Computed values

CsKPdCl4 (space group Pmmm), +1.5% biaxial strain in the (001) plane by LDA -> mean atomic volume 29.8 Å³/atom
Ca2Pt3Cu (space group R-3m) by PET-OMAD-S (machine-learned potential) -> mean atomic volume 17.7 Å³/atom
wurtzite GaAs by PET-OMAD-S+D3(BJ) (machine-learned potential) -> mean atomic volume 22.0 Å³/atom; vs observed: GaAs (F-43m): volume = 22.59 Å³/atom (diffraction)
B4NP2Sb (space group P3m1) by r2SCAN+SOC -> mean atomic volume 11.9 Å³/atom
Ba4Mg3ZnAl2 (space group Cm) by LDA -> mean atomic volume 30.6 Å³/atom
Lu2NO (space group R-3m) by HSE06 -> mean atomic volume 13.1 Å³/atom
Ta2V2AlSn (space group C2/m) by MACE-MPA-0 (machine-learned potential) -> mean atomic volume 16.7 Å³/atom
LaCu2Zn2 (space group Fmmm) by PET-OMat-S (machine-learned potential) -> mean atomic volume 18.6 Å³/atom
Rh4As4Se3S (space group Cm) by MACE-MPA-0+D3(BJ) (machine-learned potential) -> mean atomic volume 17.8 Å³/atom
CsCl-type RhZr by HSE12s -> mean atomic volume 17.4 Å³/atom; vs observed: volume = 17.24 Å³/atom (diffraction)
PoGa2S4 (space group I4/m) by r2SCAN+rVV10 -> mean atomic volume 23.7 Å³/atom
NbAgCo3Ni (space group R3m) by LDA (remark: doubtful) -> mean atomic volume 11.8 Å³/atom
LaOI (space group P4/nmm) by BEEF-vdW -> mean atomic volume 28.7 Å³/atom; vs observed: volume = 26.12 Å³/atom (diffraction)
Sc2Ag2AlIn (space group Pm) by HSE06 -> mean atomic volume 20.1 Å³/atom
MgBiO3 (space group R-3), (10-10) in-plane biaxial strain of -2% by HSE06 -> mean atomic volume 13.0 Å³/atom
Be2Zn3Se5 (space group R3m) by r²SCAN -> mean atomic volume 20.5 Å³/atom
Ba2NiTeO6 (space group Fm-3m) by GGA-PBEsol (remark: not the ground state) -> mean atomic volume 13.1 Å³/atom; vs observed: Ba2NiTeO6 (R-3m): volume = 13.87 Å³/atom (diffraction)
Ca2NI (space group P63/mmc), +3% biaxial strain in the (10-10) plane by CHGNet 0.3.0 (machine-learned potential) -> mean atomic volume 24.4 Å³/atom
Hg2CdSeTe2 (space group Imm2), at 3 gigapascals by rev-vdW-DF2 -> mean atomic volume 32.3 Å³/atom
NbRu2Zn (space group Fm-3m), at 10 gigapascals by r²SCAN -> mean atomic volume 13.9 Å³/atom
AuSnSb (space group P3m1) by r2SCAN+SOC -> mean atomic volume 24.9 Å³/atom
NbVSe5 (space group C2) by r²SCAN -> mean atomic volume 23.3 Å³/atom
Li3TlI4 (space group Cmmm) by r2SCAN+D3(BJ) -> mean atomic volume 31.0 Å³/atom
PbSnSSe (space group R3m) by r2SCAN+SOC -> mean atomic volume 27.2 Å³/atom